## Bi2Se2Te, neutral Se-on-Te antisite in a sheet, 35-atom cell
HSE06 hybrid DFT results
calculated widest gap in the density of states around EF: 1.493 eV
calculated E_LUMO − E_HOMO: 1.493 eV

## Ge5 N8 Si1 (space group #6)
r2SCANh results
calculated widest gap in the density of states around EF: 3.858 eV
calculated E_LUMO − E_HOMO: 3.858 eV

## Ga2 S1 Se1 (space group #156), neutral S(Se) center (site 1 of 2), 32 atoms per supercell
HSE06@PBE results
calculated widest gap in the density of states around EF: 1.890 eV
calculated E_LUMO − E_HOMO: 1.890 eV

## As1 Ga6 P5 (space group #156), Se(P) center (site 1 of 5), 1 out of 15
DFT (PBEsol) results
calculated widest gap in the density of states around EF: 0.871 eV
calculated E_LUMO − E_HOMO: 0.000 eV

## GeSi2N4 (space group R3m), neutral Ge vacancy (4-fold site), 28-atom cell
r2SCAN meta-GGA results
calculated widest gap in the density of states around EF: 2.792 eV
calculated E_LUMO − E_HOMO: 0.000 eV

## Al4 As2 In1 P3 (space group #8), neutral V(P) center (site 3 of 3), 30 atoms per supercell
HSE06 hybrid DFT results
calculated widest gap in the density of states around EF: 0.948 eV
calculated E_LUMO − E_HOMO: 0.000 eV

## 2H-WSe2, Bi(W) center, 1 out of 8
r2SCAN+rVV10 results
calculated widest gap in the density of states around EF: 0.212 eV
calculated E_LUMO − E_HOMO: 0.000 eV
measured: undoped WSe2 (layer-type, P63/mmc): band gap = 1.2 eV

## Ga3Al2P5 (space group Cm)
PBE0@PBE results
calculated widest gap in the density of states around EF: 2.827 eV
calculated E_LUMO − E_HOMO: 2.827 eV

## In2 N6 Sc3 Y1 (space group #25), neutral V(Sc) center (site 3 of 3), 24 atoms per supercell
DFT (PBEsol) results
calculated widest gap in the density of states around EF: 1.638 eV
calculated E_LUMO − E_HOMO: 0.000 eV

## CaCdF4 (space group R-3m), In substituting for Ca, 1 in 4
WC results
calculated widest gap in the density of states around EF: 3.272 eV
calculated E_LUMO − E_HOMO: 0.000 eV

## Au1 Li1 O1 (space group #139)
DFT-LDA results
calculated widest gap in the density of states around EF: 0.956 eV
calculated E_LUMO − E_HOMO: 0.956 eV

## LiSiNO (space group Pca21), neutral N vacancy, 32-atom cell
PW91 results
calculated widest gap in the density of states around EF: 2.157 eV

## Mg1 O2 Zn1 (space group #166), neutral V(Mg) center, 28 atoms per supercell
DFT (PBE) results
calculated widest gap in the density of states around EF: 2.652 eV
calculated E_LUMO − E_HOMO: 0.000 eV
measured: Mg0.5Zn0.5O (alloy): band gap = 4.5 eV (film, metastable solid solution)

## Cd3 Mg1 O4 (space group #38)
HSE06@PBE results
calculated widest gap in the density of states around EF: 1.628 eV
calculated E_LUMO − E_HOMO: 1.628 eV

## K1 Lu1 S2 (space group #166), Sr(K) center, x_Sr = 14.3%
DFT (PBE) results
calculated widest gap in the density of states around EF: 2.211 eV
calculated E_LUMO − E_HOMO: 0.000 eV
measured: K1 Lu1 S2 (R-3m): optical gap = 4.03 eV (at room temperature, by photoluminescence excitation, on Eu-doped single-crystalline platelets)

## Al1 As3 Ga1 In1 (space group #1), neutral Al(Ga) center (site 2 of 2), 24 atoms per supercell
DFT-LDA results
calculated widest gap in the density of states around EF: 0.282 eV
calculated E_LUMO − E_HOMO: 0.282 eV

## Ca1 Cs1 H3 (space group #166), neutral V(H) center, biaxially strained by -1% in the (111) plane (ordered-cell indices), supercell of 45 atoms
r2SCAN meta-GGA results
calculated widest gap in the density of states around EF: 2.515 eV
calculated E_LUMO − E_HOMO: 0.809 eV

## H2 Mn1 O2 (space group #12), neutral V(H) center, 30 atoms per supercell
HSEsol results
remark: doubtful
calculated widest gap in the density of states around EF: 1.928 eV

## Mo1 Se4 W1 (space group #187), neutral V(Se) center (next to 3 Mo), 24 atoms per supercell
PBE+D3(BJ) results
calculated widest gap in the density of states around EF: 0.222 eV
calculated E_LUMO − E_HOMO: 0.222 eV
measured: Mo0.5W0.5Se2 (monolayer, P63/mmc): optical gap = 1.57 eV (monolayer, 300 K, photoluminescence)

## MgCdSSe (space group P3m1), Ag substituting for Cd, 1 in 9
HSE06 hybrid DFT results
calculated widest gap in the density of states around EF: 2.255 eV
calculated E_LUMO − E_HOMO: 0.228 eV

## Ge2 Hf1 O8 Zr1 (space group #82), Si(Ge) center (site 1 of 2), 1 out of 4
PBE0@PBE results
calculated widest gap in the density of states around EF: 6.694 eV
calculated E_LUMO − E_HOMO: 6.694 eV

## Ge3Si3N8 (space group Pm)
DFT (PBE) results
calculated widest gap in the density of states around EF: 2.972 eV
calculated E_LUMO − E_HOMO: 2.972 eV

## Au1 Cs1 O1 (space group #139)
HSE06@PBE results
calculated widest gap in the density of states around EF: 2.614 eV
calculated E_LUMO − E_HOMO: 2.614 eV

## Hf1 O4 Zr1 (space group #115), neutral V(O) center (next to 2 Zr), 24 atoms per supercell
HSE03 results
calculated widest gap in the density of states around EF: 3.350 eV
calculated E_LUMO − E_HOMO: 1.830 eV